Computed values

Crystal & Space group & measured & Method & K_0 [GPa] \\
\hline
Y₂AgGa₃ & P3m1, #156 & - & r²SCAN & 80 \\
TiNi₄Ga₃ & Im-3m, #229 & - & r²SCAN & 177 \\
V2O3(OH)2 & C2/m & - & r²SCAN+rVV10 & 81 \\
Mg₁₆Hf₇MoO₃₂ & C2/m, #12 & - & r²SCAN & 144 \\
Al₂VO₄ & Imma, #74 & - & r²SCAN+U & 216 \\
usovite (Ba₂CaMgAl₂F₁₄) & - & - & r²SCAN+rVV10 & 77 \\
Zr₃PbC₂ MAX phase & - & - & r²SCAN & 148 \\
Fe₁₃Zn₃ & Pm-3m, #221 & - & r²SCAN & 164 \\
La4Bi2O & I4/mmm & - & r²SCAN & 62 \\
Sc₃ZrO & Cm, #8 & - & r²SCAN & 90 \\
AgAlO2 & P63/mmc & - & r²SCAN & 175 \\
κ-Hf₉Mo₄Si & - & - & r²SCAN & 145 \\
Mg₇In₂ & C2/m, #12 & - & r²SCAN & 44 \\
YZrNi₂ & Pmma, #51 & - & r²SCAN & 106 \\
SrRh₂Al₃ & P6/mmm, #191 & - & r²SCAN & 108 \\
Cr3B2 & P4/mbm & - & PBEsol & 322 \\
In₃Te₂Se₂ & R-3m, #166 & - & r²SCAN+rVV10 & 35 \\
Cu₁₀Hg₃Cd₂Sn₅S₂₀ & C2, #5 & - & r²SCAN & 71 \\
Sr₃Cu₄Ge₄ & Immm, #71 & - & r²SCAN & 68 \\
ZrTa₂C₂ & Immm, #71 & - & r²SCAN+rVV10 & 223 \\
HfZr2C3 & P-3m1 & - & r²SCAN+rVV10 & 239 \\
GdVO4 & I41/amd & bulk modulus = 114.6 GPa (powder, ultrasonic measurements) & r²SCAN & 134 \\
YSbSe₃ & P2₁/m, #11 & - & r²SCAN & 22 \\
LaRhHg₂ & Cmcm, #63 & - & r²SCAN & 76 \\
La₃ZrO & Pm-3m, #221 & - & r²SCAN+rVV10 & 66 \\
K₂SnP₂ & Ibam, #72 & - & r²SCAN+rVV10 & 26 \\
Ca₄RuN₄ & P-1, #2 & - & r²SCAN & 99 \\
LaMg₆Ge₂ & C2/m, #12 & - & r²SCAN & 49 \\
ZrCuSiAs & P4/nmm & - & r²SCAN+rVV10 & 137 \\
ScAl₂Ge₂ & P-3m1, #164 & - & PBEsol & 80 \\
K2Ag2SnSe4 & P2/c & - & r²SCAN+rVV10 & 28 \\
Cu₂ZnGeTe₃S & Cm, #8 & - & r²SCAN & 59 \\